Computed values

crystal & symmetry & system & experiment & method & result \\
\hline
α-Bi$_{2}$SeO$_{5}$ & - & +0.5% [001] uniaxial strain & unstrained Bi2SeO5 (Aem2): volume 15.91 Å³/atom (293 K, diffraction) & SevenNet-l3i5+D3(BJ) (machine-learned potential) & volume 16.0 Å³ per atom \\
ZnO & - & at 8 GPa & ZnO (P63mc) at ambient pressure: volume 11.90 Å³/atom (298 K, diffraction) & PBEsol & volume 11.3 Å³ per atom \\
monoclinic In$_{3}$P$_{2}$As & Cm & -3% biaxial strain parallel to (001) & - & PBE & strain energy 18.34 meV atom⁻¹; direction-averaged in-plane stress σ$_{ip}$ (positive for tension) -3.602 GPa \\
monoclinic WMoGeSi$_{3}$ & Pm & - & - & PET-MAD-S 1.6 (machine-learned potential) & volume 13.7 Å³ per atom \\